Within r2SCAN+rVV10, triclinic WSe4At [P-1, triclinic] is found to have a cell volume per atom of 28 A^3/atom. RbCuMgSe2 [Cmme] was studied in r2SCAN+rVV10, where its cell volume per atom equals 26 A^3/atom. cubic Fr3IrH6 [Fm-3m, cubic] was studied in r²SCAN, where its cell volume per atom equals 20 A^3/atom. Within r²SCAN, rhombohedral KBi(SO4)2 [R32, rhombohedral] is found to have a cell volume per atom of 15 A^3/atom. triclinic AuRu(SO4)2 [P-1, triclinic] was studied in r²SCAN, where its cell volume per atom equals 14 A^3/atom. Within r2SCAN+rVV10, triclinic K4GeSiSe6 [P1, triclinic] is found to have a cell volume per atom of 30 A^3/atom. Experiment gives Na2RuO4 (P21/c) a volume of 12.77 Å³/atom (293 K, diffraction). Na2RuO4 [P21/c] was studied in r²SCAN, where its cell volume per atom equals 13 A^3/atom. In experiments on VO2 (P21/c), the volume is 9.84 Å³/atom (diffraction). orthorhombic vanadium(IV) oxide [Pnma, orthorhombic] was studied in r2SCAN+U, where its cell volume per atom equals 11 A^3/atom. Pd4Cu2Ag3 [C2/m] was studied in r²SCAN, where its cell volume per atom equals 15 A^3/atom. trigonal CsNaMoBr6 [P312, trigonal] was studied in r2SCAN+U+rVV10, where its cell volume per atom equals 38 A^3/atom. Within r²SCAN, monoclinic Ru2Rh [C2/m, monoclinic] is found to have a cell volume per atom of 14 A^3/atom. Within r2SCAN+rVV10, La8As4Se3S [R-3m] is found to have a cell volume per atom of 28 A^3/atom. Within r2SCAN+U, tetragonal KRa2Cr2F11 [I4/mmm, tetragonal] is found to have a cell volume per atom of 17 A^3/atom. Within r²SCAN, orthorhombic Sr2AgZn5 [Cmcm, orthorhombic] is found to have a cell volume per atom of 22 A^3/atom. orthorhombic ScCrO2Br2 [Pmm2, orthorhombic] was studied in r2SCAN+U+rVV10, where its cell volume per atom equals 19 A^3/atom. Within r²SCAN, monoclinic CaNF [C2/m, monoclinic] is found to have a cell volume per atom of 14 A^3/atom. orthorhombic Ca3Au9Ga2 [Pnnm, orthorhombic] was studied in r²SCAN, where its cell volume per atom equals 20 A^3/atom. Within r²SCAN, tetragonal Zr5Al3 [I4/mcm, tetragonal] is found to have a cell volume per atom of 21 A^3/atom. Experimentally, Cs4B9S9 (P-1) has a volume of 23.97 Å³/atom (diffraction). Cs4B9S9 [P-1] was studied in r²SCAN, where its cell volume per atom equals 25 A^3/atom. Within r²SCAN, tetragonal Y2Pd3ZnSi4 [P-4m2, tetragonal] is found to have a cell volume per atom of 17 A^3/atom. Within r²SCAN, rhombohedral Ca2Ir3Ge [R-3m, rhombohedral] is found to have a cell volume per atom of 18 A^3/atom. tetragonal MnRu3Si2 [P4/mmm, tetragonal] was studied in r²SCAN, where its cell volume per atom equals 13 A^3/atom. Experiment gives Ag2Pb3Bi7Cu3S16 (P21/m) a volume of 23.32 Å³/atom (diffraction). berryite Ag2Pb3Bi7Cu3S16 was studied in r²SCAN, where its cell volume per atom equals 24 A^3/atom. When HgS (F-43m) is measured, the volume is 25.05 Å³/atom (diffraction). cubic mercuric sulfide [I-43m, cubic] was studied in r2SCAN+rVV10, where its cell volume per atom equals 32 A^3/atom. Within r2SCAN+rVV10, triclinic C11H13NO3S [P-1, triclinic] is found to have a cell volume per atom of 9 A^3/atom. hexagonal La6PdGa2 [P-62m, hexagonal] was studied in r²SCAN, where its cell volume per atom equals 30 A^3/atom. orthorhombic ScPtAl2 [Cmcm, orthorhombic] was studied in r²SCAN, where its cell volume per atom equals 17 A^3/atom. monoclinic Rb2Y2PuS6 [C2/m, monoclinic] was studied in r2SCAN+rVV10, where its cell volume per atom equals 29 A^3/atom. Within r²SCAN, tetragonal CeZn2Ga2 [I4/mmm, tetragonal] is found to have a cell volume per atom of 19 A^3/atom. orthorhombic Rh2SiBi [Pmc2_1, orthorhombic] was studied in r²SCAN, where its cell volume per atom equals 18 A^3/atom. Within r2SCAN+rVV10, Tl6In3Br14 [P3] is found to have a cell volume per atom of 34 A^3/atom. Within r²SCAN, tetragonal CaLa15Y4 [P4/mmm, tetragonal] is found to have a cell volume per atom of 38 A^3/atom.